Relaxed structures from a DFT study of N on O's site in WO3 (P21/c)

They can include metastable forms and reference structures, such as a clean host or a free molecule. Learned potentials proposed many of the starting structures, and made any amorphous part.

A periodic cell (NO47W16, charge -1), relaxed in r2SCAN with forces of up to 0.34 eV/Å left:
64
Lattice="0 -10.3897 0 10.5708 0 0.0118 5.0934 -5.1948 7.7434" pbc="T T T"
O 3.969 -6.834 0.043
O 9.257 -1.653 0.044
O 3.973 -1.628 0.022
O 9.242 -6.813 0.06
W 6.509 -3.971 1.646
O 2.474 -10.555 1.704
O 7.735 -10.563 1.672
O 5.069 -10.173 1.691
O 10.33 -10.215 1.665
W 6.568 -9.152 1.662
W 1.213 -9.13 1.661
O 2.397 -5.402 1.685
O 7.674 -5.329 1.672
O 4.985 -4.97 1.67
O 10.302 -4.959 1.682
W 1.25 -3.978 1.658
W 9.209 -11.781 2.214
W 3.895 -11.747 2.207
O 2.83 -8.007 2.2
O 8.064 -7.988 2.213
O 5.483 -7.557 2.179
N 10.79 -7.588 2.233
W 3.932 -6.584 2.209
W 9.287 -6.613 2.241
O 2.791 -2.806 2.199
O 8.06 -2.777 2.207
O 10.757 -2.377 2.195
O 5.46 -2.345 2.165
O 6.506 -9.433 3.835
O 6.474 -4.218 3.83
O 11.786 -4.234 3.84
O 3.887 -11.363 3.93
O 9.172 -11.351 3.923
O 11.794 -9.465 3.852
O 3.885 -6.158 3.92
O 9.152 -6.127 3.957
O 7.59 -12.789 5.534
O 12.876 -12.791 5.547
W 6.456 -9.003 5.538
W 11.737 -9.001 5.544
O 10.187 -8.02 5.544
O 7.585 -7.598 5.545
O 12.876 -7.596 5.536
W 6.454 -3.807 5.539
W 11.742 -3.807 5.545
O 4.898 -13.219 5.58
O 10.189 -13.215 5.562
O 4.902 -8.025 5.555
W 9.134 -11.61 6.08
W 14.42 -11.603 6.097
O 5.36 -10.602 6.076
O 10.64 -10.605 6.077
O 7.956 -10.216 6.06
O 13.241 -10.21 6.069
W 9.137 -6.399 6.054
W 14.419 -6.418 6.084
O 5.354 -5.413 6.064
O 10.649 -5.397 6.08
O 7.945 -5.01 6.066
O 13.242 -5.02 6.068
O 6.409 -13.946 7.683
O 11.703 -13.938 7.691
O 6.415 -8.756 7.69
O 11.669 -8.739 7.675

A periodic cell (NO47W16, charge +1), relaxed in r2SCAN with forces of up to 0.20 eV/Å left:
64
Lattice="0 -10.3897 0 10.5708 0 0.0118 5.0934 -5.1948 7.7434" pbc="T T T"
O 4.035 -1.664 0.004
O 9.197 -1.64 0.042
O 3.874 -6.855 0.078
O 0.865 -8.016 0.715
O 2.496 -10.556 1.518
O 7.716 -5.402 1.564
O 5.048 -5.006 1.62
O 10.334 -4.951 1.624
W 6.542 -4.034 1.644
W 1.26 -3.905 1.641
O 7.727 -10.605 1.72
O 10.355 -10.251 1.742
O 5.08 -10.221 1.664
W 6.591 -9.097 1.653
N 10.779 -7.57 1.848
O 2.439 -5.371 1.752
W 11.864 -9.362 2.078
O 5.414 -7.593 2.105
W 9.251 -6.526 2.13
O 2.806 -2.745 2.15
O 10.732 -2.381 2.131
W 4.038 -11.77 2.172
W 9.129 -11.806 2.237
O 8.028 -7.989 2.176
O 8.072 -2.876 2.249
O 5.516 -2.423 2.211
W 3.863 -6.591 2.251
O 2.792 -8.025 2.438
O 6.498 -4.372 3.74
O 6.467 -9.411 3.814
O 11.749 -4.206 3.81
O 9.165 -11.412 3.946
O 3.902 -11.337 3.876
O 11.767 -9.561 3.914
O 9.271 -6.256 3.876
O 3.993 -6.109 3.946
W 6.45 -3.879 5.408
O 4.938 -13.243 5.522
O 12.893 -12.805 5.491
W 6.472 -9.006 5.517
O 7.629 -7.617 5.499
O 12.893 -7.608 5.512
W 11.743 -3.807 5.515
O 10.194 -13.206 5.6
O 7.568 -12.887 5.58
O 4.938 -7.969 5.588
O 10.221 -8.038 5.572
W 11.768 -8.971 5.714
W 14.427 -11.629 6.031
O 5.325 -10.584 6.046
O 7.913 -10.265 6.014
O 13.218 -10.23 6.039
O 10.625 -5.396 6.038
O 13.237 -5.037 6.015
W 9.13 -11.629 6.123
W 9.137 -6.417 6.051
W 14.461 -6.384 6.104
O 7.913 -5.038 6.074
O 10.6 -10.593 6.178
O 5.378 -5.319 6.233
O 11.745 -13.971 7.674
O 14.299 -12.018 7.733
O 6.466 -8.761 7.667
O 11.731 -8.693 7.674

A periodic cell (NO47W16, charge +1, atomic moments summing to 1.4 μB), relaxed in r2SCAN with forces of up to 0.32 eV/Å left:
64
Lattice="0 -10.3897 0 10.5708 0 0.0118 5.0934 -5.1948 7.7434" pbc="T T T"
O 3.989 -6.816 0.051
O 9.261 -6.819 0.1
O 4.005 -1.663 0.073
O 9.274 -1.628 0.062
O 2.466 -10.641 1.649
W 1.315 -9.245 1.631
O 7.637 -5.322 1.624
W 6.446 -3.875 1.644
O 7.735 -10.551 1.707
O 5.02 -10.181 1.69
O 10.343 -10.184 1.672
W 6.529 -9.188 1.675
O 2.428 -5.378 1.689
O 10.308 -5 1.706
O 4.994 -4.942 1.675
W 1.259 -3.979 1.674
N 10.73 -7.576 2.143
W 3.925 -11.782 2.244
W 9.218 -11.791 2.207
O 2.782 -7.998 2.185
O 8.061 -7.944 2.238
O 5.481 -7.556 2.174
W 3.93 -6.585 2.202
W 9.017 -6.423 2.199
O 2.825 -2.819 2.225
O 8.083 -2.805 2.182
O 10.779 -2.379 2.19
O 5.525 -2.312 2.228
O 6.492 -9.423 3.827
O 11.792 -9.414 3.793
O 6.489 -4.229 3.808
O 11.785 -4.237 3.84
O 3.876 -11.35 3.94
O 9.178 -11.367 3.909
O 3.887 -6.169 3.905
O 9.155 -6.121 3.915
O 7.617 -12.815 5.527
W 6.462 -9.003 5.534
W 11.743 -9.001 5.511
O 10.205 -8 5.529
O 7.612 -7.614 5.548
O 12.896 -7.621 5.539
W 6.465 -3.811 5.517
W 11.748 -3.813 5.547
O 4.924 -13.198 5.583
O 10.207 -13.211 5.575
O 12.897 -12.811 5.567
O 4.919 -8.015 5.568
W 9.141 -11.61 6.082
W 14.421 -11.61 6.119
O 5.339 -10.588 6.084
O 10.635 -10.583 6.051
O 7.939 -10.239 6.053
O 13.219 -10.232 6.077
W 9.144 -6.425 6.115
W 14.431 -6.414 6.096
O 5.354 -5.396 6.061
O 10.634 -5.403 6.085
O 7.946 -5.047 6.062
O 13.231 -5.045 6.065
O 6.444 -13.958 7.689
O 11.703 -13.966 7.714
O 6.412 -8.766 7.712
O 11.64 -8.705 7.678

A periodic cell (NO47W16, charge +3), relaxed in r2SCAN with forces of up to 0.59 eV/Å left:
64
Lattice="0 -10.3897 0 10.5708 0 0.0118 5.0934 -5.1948 7.7434" pbc="T T T"
O 1.207 -8.642 0.018
O 6.512 -3.477 0.018
O 3.887 -6.734 0.115
O 9.175 -1.528 0.118
O 3.971 -1.782 0.157
W 8.983 -6.549 1.496
O 10.284 -5.116 1.548
O 2.422 -10.58 1.575
O 5.005 -10.193 1.581
W 1.268 -9.203 1.678
W 6.482 -9.165 1.675
O 7.657 -5.33 1.656
W 1.193 -3.976 1.688
W 6.436 -3.843 1.719
O 7.698 -10.52 1.831
O 10.29 -10.127 1.78
O 2.426 -5.312 1.835
O 5.016 -4.949 1.755
W 3.865 -11.767 2.14
O 5.457 -7.56 2.144
O 10.697 -2.408 2.133
O 2.719 -7.957 2.23
O 8.02 -2.771 2.242
W 9.168 -11.748 2.261
O 8.128 -7.918 2.258
W 3.906 -6.566 2.254
O 2.727 -2.733 2.295
O 5.42 -2.329 2.327
N 10.687 -7.398 2.512
O 10.942 -6.851 3.536
O 6.382 -9.362 3.833
O 11.576 -4.222 3.819
O 3.822 -11.142 3.861
O 11.795 -9.441 3.861
O 6.524 -4.263 3.867
O 9.202 -11.406 3.975
O 3.923 -6.22 3.968
O 4.922 -13.137 5.446
O 12.858 -12.811 5.369
O 7.659 -7.561 5.409
W 6.497 -8.946 5.528
W 11.721 -3.791 5.524
O 7.607 -12.834 5.596
W 11.744 -9.025 5.569
O 10.167 -7.986 5.578
O 12.906 -7.662 5.618
W 6.478 -3.837 5.559
O 10.179 -13.189 5.718
W 3.875 -11.562 5.707
O 4.96 -7.949 5.713
O 7.887 -10.217 6.007
O 13.14 -5.054 5.99
W 9.116 -11.602 6.141
O 5.287 -10.553 6.056
O 10.581 -10.542 6.141
O 13.175 -10.28 6.108
W 14.396 -6.392 6.145
O 10.536 -5.411 6.081
O 5.27 -5.3 6.144
O 7.901 -5.104 6.111
W 9.127 -6.484 6.22
O 14.236 -12.296 7.574
O 11.771 -13.972 7.717
O 6.491 -8.772 7.742

A periodic cell (NO47W16, atomic moments summing to 0.7 μB), relaxed in r2SCAN with forces of up to 0.26 eV/Å left:
64
Lattice="0 -10.3897 0 10.5708 0 0.0118 5.0934 -5.1948 7.7434" pbc="T T T"
O 3.984 -6.816 0.037
O 9.268 -1.637 0.046
O 9.243 -6.806 0.072
O 3.954 -1.629 0.062
W 6.468 -3.903 1.645
O 2.446 -10.596 1.731
O 7.735 -10.555 1.69
O 5.036 -10.181 1.689
O 10.336 -10.216 1.657
W 6.541 -9.19 1.662
W 1.226 -9.141 1.657
O 2.403 -5.412 1.689
O 7.676 -5.315 1.669
O 5 -4.962 1.666
O 10.291 -4.944 1.675
W 1.256 -3.999 1.657
N 10.773 -7.523 2.122
W 3.866 -11.75 2.224
W 9.237 -11.793 2.207
O 2.845 -8.027 2.181
O 8.039 -7.963 2.236
O 5.497 -7.554 2.166
W 3.944 -6.598 2.202
W 9.111 -6.511 2.201
O 2.81 -2.826 2.225
O 8.071 -2.78 2.186
O 10.78 -2.38 2.195
O 5.48 -2.342 2.161
O 6.489 -9.427 3.834
O 11.741 -9.353 3.803
O 6.473 -4.213 3.816
O 11.781 -4.241 3.841
O 3.885 -11.362 3.94
O 9.186 -11.363 3.912
O 3.898 -6.175 3.912
O 9.187 -6.172 3.927
O 7.599 -12.794 5.525
W 6.463 -9 5.538
W 11.73 -8.98 5.534
O 7.594 -7.593 5.537
O 12.877 -7.594 5.546
W 6.453 -3.797 5.519
W 11.746 -3.812 5.546
O 4.906 -13.199 5.586
O 10.196 -13.214 5.567
O 12.883 -12.799 5.556
O 4.91 -8.016 5.568
O 10.18 -8.003 5.579
O 10.641 -10.59 6.045
O 7.95 -10.223 6.042
O 13.221 -10.212 6.042
W 9.144 -11.608 6.069
W 14.413 -11.596 6.098
O 5.342 -10.59 6.08
W 9.125 -6.405 6.105
W 14.434 -6.41 6.085
O 5.358 -5.39 6.067
O 10.63 -5.401 6.085
O 7.942 -5.013 6.055
O 13.237 -5.03 6.058
O 11.702 -13.964 7.696
O 6.412 -13.919 7.698
O 6.437 -8.766 7.694
O 11.661 -8.731 7.668

A periodic cell (NO47W16, charge +2, atomic moments summing to 0.7 μB), relaxed in r2SCAN with forces of up to 0.31 eV/Å left:
64
Lattice="0 -10.3897 0 10.5708 0 0.0118 5.0934 -5.1948 7.7434" pbc="T T T"
O 4.043 -1.685 0.014
O 9.187 -1.627 0.047
O 3.89 -6.85 0.079
O 0.846 -7.943 0.739
O 2.512 -10.569 1.522
O 5.073 -10.22 1.637
W 6.524 -9.132 1.647
O 7.683 -5.363 1.568
O 5.031 -4.979 1.611
O 10.33 -5.014 1.626
W 1.241 -3.938 1.647
O 10.38 -10.245 1.714
W 6.482 -3.965 1.657
O 7.757 -10.561 1.752
O 2.45 -5.389 1.773
N 10.818 -7.602 1.89
W 11.87 -9.375 2.119
O 5.48 -7.568 2.088
W 9.113 -6.481 2.131
O 10.738 -2.409 2.099
W 3.971 -11.785 2.178
W 9.131 -11.805 2.224
O 8.089 -7.969 2.186
W 3.87 -6.596 2.236
O 8.064 -2.857 2.248
O 2.802 -2.775 2.165
O 5.511 -2.389 2.216
O 2.824 -8.046 2.411
O 6.486 -4.358 3.728
O 6.459 -9.393 3.8
O 11.737 -4.215 3.803
O 9.204 -11.418 3.932
O 3.877 -11.332 3.869
O 11.795 -9.595 3.914
O 9.24 -6.182 3.852
O 4.013 -6.135 3.93
W 6.458 -3.883 5.405
O 4.949 -13.236 5.538
O 12.905 -12.817 5.488
W 6.479 -9.013 5.51
O 10.239 -8.019 5.529
O 7.647 -7.633 5.501
O 12.911 -7.623 5.513
W 11.748 -3.817 5.51
O 10.208 -13.203 5.606
O 7.585 -12.902 5.573
O 4.955 -7.965 5.605
W 11.777 -8.967 5.746
W 14.426 -11.641 6.045
O 5.31 -10.582 6.032
O 7.904 -10.289 5.991
O 10.624 -5.398 6.042
O 13.24 -5.048 5.992
W 9.139 -11.634 6.119
O 13.202 -10.24 6.054
W 9.141 -6.426 6.067
W 14.473 -6.385 6.107
O 7.911 -5.056 6.071
O 10.593 -10.575 6.181
O 5.379 -5.311 6.235
O 11.755 -13.992 7.677
O 6.473 -8.805 7.676
O 11.708 -8.655 7.675
O 14.297 -12.017 7.751

A periodic cell (NO47W16, charge +5), relaxed in r2SCAN with forces of up to 0.31 eV/Å left:
64
Lattice="0 -10.3897 0 10.5708 0 0.0118 5.0934 -5.1948 7.7434" pbc="T T T"
O 6.559 -3.544 0.03
O 4.143 -1.795 0.021
O 3.907 -6.741 0.142
O 9.264 -1.453 0.135
O 0.686 -8.241 0.415
N 10.29 -7.554 0.762
O 2.4 -10.656 1.475
O 4.994 -10.197 1.611
O 7.697 -5.4 1.564
W 6.43 -9.063 1.702
O 10.385 -5.151 1.721
W 1.147 -3.849 1.703
O 7.675 -10.535 1.83
O 2.474 -5.264 1.8
O 5.068 -4.969 1.819
W 6.497 -3.909 1.786
W 4.015 -1.471 1.859
O 10.303 -10.025 1.965
O 5.348 -7.582 2.146
O 2.811 -2.762 2.12
O 10.721 -2.352 2.138
W 11.974 -9.427 2.234
O 8.077 -7.958 2.189
W 3.775 -6.482 2.245
W 9.018 -6.426 2.192
O 8.097 -2.822 2.186
W 9.065 -11.679 2.268
O 2.5 -7.9 2.259
O 5.535 -2.365 2.331
O 3.824 -11.28 3.738
O 6.42 -9.319 3.837
O 6.75 -4.415 3.772
O 11.739 -4.11 3.849
O 9.18 -6.175 3.914
O 9.113 -11.434 3.994
O 12.032 -9.673 3.998
O 3.859 -6.194 3.966
O 5.016 -13.249 5.295
W 4.061 -11.775 5.451
O 10.314 -8.074 5.473
W 6.724 -4.062 5.485
O 12.932 -12.763 5.583
W 6.442 -8.948 5.552
O 7.667 -7.615 5.573
W 11.723 -3.741 5.565
O 10.195 -13.174 5.674
O 4.954 -7.905 5.668
O 12.946 -7.68 5.699
O 7.559 -12.885 5.756
O 5.343 -10.625 5.943
W 12.013 -9.196 5.908
W 9.362 -6.647 5.934
O 10.66 -5.428 6.005
O 7.898 -10.223 6.058
O 8.025 -5.107 6.115
O 13.207 -5.006 6.052
W 9.083 -11.576 6.167
O 10.618 -10.579 6.16
O 13.333 -10.312 6.241
W 14.429 -6.323 6.164
O 5.362 -5.243 6.169
O 11.703 -13.966 7.735
O 14.597 -12.229 7.67
O 6.355 -8.808 7.723

A periodic cell (NO47W16, charge +4, atomic moments summing to 0.8 μB), relaxed in r2SCAN with forces of up to 0.26 eV/Å left:
64
Lattice="0 -10.3897 0 10.5708 0 0.0118 5.0934 -5.1948 7.7434" pbc="T T T"
O 4.045 -6.8 0.127
O 4.026 -1.649 0.065
O 9.35 -1.554 0.111
O 0.698 -8.172 0.47
N 10.211 -7.477 0.822
O 2.385 -10.573 1.466
O 7.664 -5.405 1.59
O 7.705 -10.609 1.747
O 4.996 -10.167 1.682
W 6.584 -9.191 1.696
O 2.487 -5.328 1.729
O 10.34 -5.077 1.732
W 1.265 -3.993 1.689
W 6.567 -3.843 1.713
O 5.089 -4.948 1.795
O 10.303 -10.094 1.925
W 3.995 -1.394 1.992
W 1.394 -9.274 2.067
O 8.106 -2.828 2.116
O 8.041 -7.967 2.24
O 2.655 -7.916 2.225
O 5.415 -7.618 2.218
W 4.004 -6.499 2.247
W 9.016 -6.426 2.195
O 2.813 -2.731 2.16
O 10.763 -2.394 2.21
W 9.277 -11.733 2.259
O 5.512 -2.336 2.271
O 3.784 -11.219 3.815
O 6.649 -4.248 3.777
O 11.829 -4.218 3.844
O 11.879 -9.45 3.896
O 6.527 -9.439 3.861
O 9.21 -6.194 3.919
O 9.14 -11.483 3.979
O 3.932 -6.18 3.965
O 4.921 -13.185 5.365
W 6.417 -3.794 5.444
O 7.642 -7.576 5.543
O 12.903 -12.782 5.551
W 3.839 -11.495 5.632
W 6.668 -9.108 5.576
O 10.221 -7.999 5.575
W 11.926 -3.917 5.571
O 10.233 -13.255 5.68
W 11.713 -8.949 5.731
O 4.99 -7.982 5.668
O 12.914 -7.625 5.653
O 7.562 -12.834 5.76
O 5.343 -10.608 5.99
O 7.995 -10.242 6.036
O 10.619 -5.41 6.032
O 13.265 -5.053 6.034
W 9.271 -11.783 6.136
O 10.654 -10.595 6.085
W 4.024 -6.522 6.118
W 9.095 -6.335 6.057
O 5.398 -5.292 6.146
O 13.25 -10.231 6.154
O 7.938 -4.982 6.152
O 11.746 -14.01 7.735
O 14.467 -12.229 7.666
O 6.422 -8.818 7.723
O 11.636 -8.709 7.715

A periodic cell (NO47W16, charge +7), relaxed in r2SCAN with forces of up to 0.43 eV/Å left:
64
Lattice="0 -10.3897 0 10.5708 0 0.0118 5.0934 -5.1948 7.7434" pbc="T T T"
O 6.572 -3.527 0.011
O 4.147 -1.794 0.015
O 9.188 -1.395 0.147
O 3.838 -6.674 0.152
O 0.69 -8.231 0.451
N 10.288 -7.545 0.784
O 2.397 -10.661 1.483
O 4.999 -10.194 1.592
O 7.687 -5.391 1.563
W 6.453 -9.116 1.687
O 10.374 -5.135 1.701
W 1.155 -3.902 1.689
O 5.05 -4.966 1.799
W 6.476 -3.919 1.758
O 7.676 -10.54 1.912
O 2.464 -5.273 1.887
W 4.006 -1.487 1.86
O 10.304 -10.044 1.973
O 5.36 -7.574 2.062
O 2.813 -2.768 2.125
O 10.732 -2.348 2.057
W 11.964 -9.432 2.226
O 8.061 -7.954 2.207
W 8.995 -6.433 2.201
O 8.097 -2.827 2.202
W 9.097 -11.729 2.281
O 2.54 -7.913 2.272
W 3.801 -6.527 2.257
O 5.535 -2.362 2.324
O 3.837 -11.269 3.747
O 6.338 -9.261 3.819
O 6.717 -4.425 3.767
O 11.668 -4.044 3.833
O 9.176 -6.156 3.916
O 9.18 -11.492 4.016
O 12.023 -9.666 4
O 3.932 -6.246 3.986
O 5.088 -13.184 5.325
W 4.061 -11.741 5.454
W 6.449 -8.951 5.548
O 10.377 -8.014 5.48
O 7.717 -7.662 5.546
W 6.697 -4.059 5.466
O 12.984 -12.807 5.574
W 11.742 -3.739 5.564
O 7.635 -12.937 5.739
O 13.019 -7.718 5.682
O 10.233 -13.123 5.764
O 5.001 -7.849 5.753
W 12.012 -9.182 5.888
W 9.358 -6.622 5.943
O 5.298 -10.551 5.972
O 7.837 -10.273 5.96
O 10.608 -5.356 6.009
O 13.148 -5.051 5.957
O 7.944 -5.178 6.122
W 9.091 -11.584 6.163
O 10.555 -10.515 6.173
O 13.273 -10.376 6.234
W 14.425 -6.322 6.168
O 5.299 -5.187 6.184
O 11.779 -14.029 7.715
O 14.605 -12.218 7.685
O 6.434 -8.865 7.703

A periodic cell (NO47W16, charge +6, atomic moments summing to 0.8 μB), relaxed in r2SCAN with forces of up to 0.27 eV/Å left:
64
Lattice="0 -10.3897 0 10.5708 0 0.0118 5.0934 -5.1948 7.7434" pbc="T T T"
O 6.551 -3.542 0.021
O 4.128 -1.771 0.008
O 3.839 -6.647 0.144
O 9.191 -1.373 0.131
O 0.672 -8.213 0.45
N 10.261 -7.531 0.766
O 2.375 -10.668 1.481
O 4.988 -10.185 1.586
O 7.656 -5.41 1.563
W 6.455 -9.137 1.688
O 10.354 -5.132 1.692
W 1.151 -3.914 1.693
O 5.034 -4.951 1.823
W 6.463 -3.907 1.781
W 3.987 -1.484 1.848
O 7.666 -10.56 1.923
O 2.448 -5.29 1.898
O 10.289 -10.036 1.964
O 5.366 -7.572 2.039
O 10.744 -2.345 2.034
O 2.817 -2.785 2.111
W 11.953 -9.429 2.229
O 8.071 -7.97 2.199
O 2.546 -7.925 2.245
W 3.81 -6.538 2.236
W 8.978 -6.433 2.187
O 8.115 -2.84 2.161
W 9.107 -11.737 2.261
O 5.539 -2.343 2.309
O 3.821 -11.267 3.719
O 6.347 -9.239 3.815
O 6.74 -4.383 3.762
O 11.664 -4.034 3.829
O 9.183 -6.168 3.902
O 9.19 -11.528 4.001
O 12.013 -9.646 3.994
O 3.947 -6.278 3.972
O 4.998 -13.248 5.285
W 4.069 -11.757 5.433
O 10.3 -8.076 5.477
W 6.73 -4.039 5.478
W 11.739 -14.112 5.567
O 12.91 -12.736 5.57
W 6.459 -8.931 5.555
O 7.653 -7.594 5.558
O 12.948 -7.652 5.689
O 10.178 -13.196 5.781
O 7.548 -12.866 5.764
O 4.949 -7.91 5.768
O 5.359 -10.626 5.917
O 7.914 -10.212 5.937
W 12.028 -9.159 5.905
W 9.376 -6.625 5.92
O 13.231 -4.982 5.927
O 10.687 -5.434 5.983
W 9.111 -11.568 6.141
O 8.034 -5.09 6.09
O 10.619 -10.583 6.158
O 13.34 -10.288 6.224
W 14.452 -6.298 6.15
O 5.37 -5.231 6.191
O 11.791 -14.051 7.715
O 14.585 -12.219 7.653
O 6.435 -8.899 7.701

A periodic cell (NO47W16, charge -1), relaxed in r2SCAN with forces of up to 0.28 eV/Å left:
64
Lattice="0 -10.3897 0 10.5708 0 0.0118 5.0934 -5.1948 7.7434" pbc="T T T"
O 6.596 -3.531 0.018
O 3.98 -6.821 0.051
O 9.254 -6.836 0.058
O 3.985 -1.637 0.065
O 9.259 -1.641 0.071
O 2.425 -10.585 1.656
O 7.7 -10.571 1.688
O 5.021 -10.173 1.681
O 10.289 -10.181 1.661
W 1.243 -9.198 1.678
W 6.53 -9.17 1.668
O 2.42 -5.367 1.68
O 7.712 -5.376 1.696
O 5.015 -4.98 1.688
O 10.305 -4.973 1.679
W 1.244 -3.976 1.659
W 6.532 -3.978 1.696
O 10.76 -7.549 2.147
W 3.925 -11.779 2.207
W 9.213 -11.777 2.213
O 2.803 -7.982 2.152
O 8.077 -7.995 2.211
O 5.485 -7.563 2.189
W 3.932 -6.58 2.2
W 9.209 -6.584 2.207
O 2.789 -2.796 2.205
O 8.079 -2.791 2.235
O 5.473 -2.365 2.221
O 10.764 -2.368 2.2
O 6.494 -9.427 3.825
N 11.789 -9.375 3.788
O 11.783 -4.234 3.833
O 3.871 -11.34 3.91
O 9.167 -11.339 3.916
O 3.873 -6.159 3.906
O 9.178 -6.151 3.911
O 6.501 -4.243 3.854
O 7.602 -12.805 5.546
O 12.877 -12.79 5.541
W 6.45 -8.998 5.534
W 11.742 -9.031 5.479
O 7.582 -7.597 5.542
W 11.742 -3.804 5.541
O 4.912 -13.211 5.56
O 10.195 -13.211 5.564
O 4.905 -8.021 5.564
O 10.157 -8 5.576
O 12.892 -7.564 5.572
W 6.459 -3.833 5.572
O 5.327 -5.415 6.047
W 9.124 -11.605 6.082
W 14.428 -11.61 6.091
O 5.364 -10.601 6.068
O 10.628 -10.607 6.058
O 7.948 -10.211 6.063
O 13.253 -10.227 6.07
W 9.166 -6.447 6.086
W 14.371 -6.432 6.096
O 10.643 -5.395 6.076
O 7.95 -5.048 6.06
O 13.236 -4.997 6.084
O 6.407 -13.958 7.684
O 11.69 -13.941 7.704
O 6.406 -8.748 7.696

A periodic cell (NO47W16, charge +1), relaxed in r2SCAN with forces of up to 0.13 eV/Å left:
64
Lattice="0 -10.3897 0 10.5708 0 0.0118 5.0934 -5.1948 7.7434" pbc="T T T"
O 9.232 -6.811 0.04
O 3.885 -6.844 0.103
O 3.925 -1.6 0.06
O 9.256 -1.536 0.088
O 5.001 -4.934 1.593
O 10.289 -4.906 1.641
W 6.565 -3.991 1.587
O 2.492 -10.514 1.689
O 5.143 -10.197 1.657
W 6.573 -9.1 1.683
W 1.49 -9.022 1.67
O 7.695 -5.38 1.651
W 1.232 -3.913 1.662
O 7.932 -10.451 1.754
O 2.413 -5.351 1.752
O 5.501 -7.526 2.13
O 10.843 -7.472 2.094
O 5.541 -2.366 2.11
O 10.797 -2.25 2.109
W 3.991 -11.802 2.178
O 8.116 -7.937 2.23
W 9.276 -6.552 2.187
W 3.983 -6.445 2.183
O 8.109 -2.855 2.161
O 2.816 -2.778 2.203
W 9.144 -11.822 2.265
O 2.866 -7.964 2.26
O 10.617 -9.941 2.68
O 6.465 -4.223 3.748
N 11.377 -9.551 3.757
O 6.478 -9.414 3.812
O 11.686 -4.18 3.806
O 3.967 -11.379 3.881
O 3.943 -6.125 3.895
O 9.239 -6.146 3.895
O 9.078 -11.545 3.991
O 12.872 -7.698 5.411
O 4.879 -13.253 5.55
O 12.878 -12.841 5.514
W 11.674 -9.074 5.495
W 6.447 -9.012 5.525
O 7.564 -7.605 5.509
W 6.421 -3.871 5.472
W 11.717 -3.817 5.527
O 7.533 -12.845 5.607
O 4.873 -8.052 5.601
O 10.128 -8.023 5.646
O 10.166 -13.235 5.669
O 13.197 -10.29 5.949
O 7.915 -10.241 6.042
O 5.293 -5.437 6.005
O 7.891 -5.058 5.995
O 13.164 -5.104 5.995
W 9.073 -11.653 6.127
W 14.423 -11.631 6.064
O 5.342 -10.608 6.068
O 10.565 -10.627 6.133
W 14.377 -6.464 6.082
W 9.13 -6.437 6.078
O 10.601 -5.394 6.094
O 11.729 -8.774 7.62
O 6.301 -14.058 7.7
O 11.779 -13.96 7.714
O 6.453 -8.753 7.694

A periodic cell (NO47W16, charge +1, atomic moments summing to 1.4 μB), relaxed in r2SCAN with forces of up to 0.41 eV/Å left:
64
Lattice="0 -10.3897 0 10.5708 0 0.0118 5.0934 -5.1948 7.7434" pbc="T T T"
O 3.974 -6.789 0.04
O 9.245 -6.795 0.034
O 6.597 -3.567 0.023
O 3.99 -1.633 0.036
O 9.248 -1.601 0.055
W 1.243 -9.196 1.603
O 2.411 -10.583 1.672
O 7.705 -10.573 1.705
O 5.015 -10.189 1.675
O 10.308 -10.18 1.685
W 6.521 -9.183 1.659
O 2.417 -5.384 1.696
O 7.698 -5.389 1.72
O 5.01 -4.986 1.731
O 10.301 -4.997 1.691
W 1.236 -3.988 1.655
W 6.52 -4.016 1.775
W 3.931 -11.795 2.199
W 9.198 -11.794 2.212
O 2.781 -8.02 2.179
O 8.077 -7.994 2.184
O 5.46 -7.57 2.163
O 10.771 -7.585 2.156
W 3.9 -6.608 2.213
W 9.223 -6.605 2.213
O 2.791 -2.8 2.18
O 8.078 -2.811 2.225
O 5.483 -2.378 2.196
O 10.756 -2.373 2.166
O 6.484 -9.395 3.824
N 11.79 -9.348 3.817
O 6.508 -4.231 3.832
O 11.774 -4.209 3.83
O 3.877 -11.367 3.903
O 9.181 -11.357 3.918
O 3.859 -6.199 3.925
O 9.185 -6.201 3.922
O 4.9 -13.217 5.544
O 7.584 -12.771 5.53
W 6.441 -8.972 5.53
W 11.727 -3.787 5.535
O 10.176 -13.211 5.572
O 12.864 -12.774 5.551
O 4.888 -8.012 5.572
O 10.2 -8.038 5.58
O 7.585 -7.581 5.555
O 12.854 -7.574 5.605
W 6.477 -3.8 5.556
W 11.759 -8.975 5.819
O 5.351 -10.6 6.045
O 10.657 -10.598 6.043
O 7.954 -10.202 6.042
O 13.238 -10.197 5.983
O 7.978 -4.997 6.03
O 13.259 -4.993 6.049
W 9.116 -11.592 6.072
W 14.451 -11.639 6.062
W 9.145 -6.403 6.074
W 14.436 -6.371 6.092
O 5.386 -5.403 6.059
O 10.654 -5.412 6.056
O 6.415 -13.944 7.629
O 11.687 -13.97 7.694
O 6.399 -8.78 7.689
